Simulation summary

Task: estimate the DFT (LDA) result for Sn2HF in P-4m2 (at 6 GPa).
Answer: density of electronic states g(E) within roughly 0.2 eV on either side of the Fermi level 0.315 states/eV per atom and average band velocity magnitude at E_F 7.868 10⁵ m/s

Q: What does PET-OMat-S (machine-learned potential) give for α-CsCl ((001) plane strained biaxially by +1.5%)?
A: The atomic volume is 38.2 Å³/atom.
When unstrained CsCl (Pm-3m) is measured, the volume is 35.04 Å³/atom (diffraction).

Q: What does DFT-PBEsol give for HfTa2MoC4 in #160 (-1.5% [1-100] uniaxial strain)?
A: The computed E_g is 0.00 eV.

Q: What does DFT-PBE give for Ca2TiRuO6 in Pmm2 (remark: doubtful)?
A: The spin polarisation in the vicinity of the Fermi level is 23.84 % and the maximum local spin moment is 0.359 Bohr magnetons.

Task: estimate the DFT-PBEsol result for TiVO4 in #119 (Pmn2₁ symmetry before optimization).
Answer: bulk elastic modulus 182 GPa

Task: estimate the DFT (LDA) result for orthorhombic NiGe in Pnma (remark: doubtful: it includes the strain energy of another functional's geometry).
Answer: formation energy from the elements -0.38 eV/atom

Q: What does WC give for spinel HgCr2S4 (remark: doubtful: the k-mesh, or the interpolation on it, may be too coarse)?
A: The magnetic moment per atom is 0.85 Bohr magnetons per atom.
In experiments on it, the saturation moment per atom is 0.8571 μB (2 K, SQUID magnetometry).

Task: estimate the PET-MAD-S 1.6 (machine-learned potential) result for VNb2TaSi4 in #25 (remark: doubtful: it relaxed to a cell whose proportions differ from the given one's by over 8%).
Answer: atomic volume 15.3 Å³/atom

Q: What does SevenNet-0 (machine-learned potential) give for LiAuCl2 in #166 (remark: without LO-TO splitting)?
A: The highest phonon wavenumber at q = 0 (without LO–TO splitting) is 264 1/cm.

Task: estimate the MACE-MPA-0 (machine-learned potential) result for Co2Ni2Cu4Al7 in #156 ((0001) plane strained biaxially by -1.2%).
Answer: E(ε) − E(0) 3.319 meV atom⁻¹ and average in-plane stress (tensile positive) -3.194 GPa

Q: What does DFT-r2SCAN give for YScAlN3 in #44 (biaxially strained by +3.6% in the (001) plane, cell otherwise fixed)?
A: The avg. NN distance r_NN is 2.204 Å, the minimum first-shell distance around Sc is 2.199 Å and the distance from scandium to the furthest atom in its first coordination sphere is 2.420 Å.

Task: estimate the PET-MAD-S 1.6 (machine-learned potential) result for a 2D sheet of TaPtS4 (under an in-plane biaxial strain of +4.5%).
Answer: lowest q = 0 optical phonon frequency ν_opt (minus sign if imaginary) -40.42 1/cm

Q: What does DFT-PBEsol give for Li8HfO6 in #148 ((0001) plane strained biaxially by -0.8%)?
A: The atomic volume is 8.7 Å³/atom.

Q: What does PET-OMAD-S+D3(BJ) (machine-learned potential) give for ordered GaP0.5As0.5 in #156?
A: The lowest q = 0 optical phonon frequency ν_opt (minus sign if imaginary) is 56.62 1/cm.

Task: estimate the DFT-PBE result for PtIn2 in Fm-3m (on the lattice of PtSn2).
Answer: density of electronic states g(E) within roughly 0.2 eV on either side of the Fermi level 0.417 states/eV per atom and average band velocity magnitude at E_F 10.59 10⁵ m/s

Task: estimate the CHGNet 0.3.0 (machine-learned potential) result for calcite-type AlBO3.
Answer: atomic volume 8.1 Å³/atom
Experiment gives it a volume of 7.91 Å³/atom (diffraction).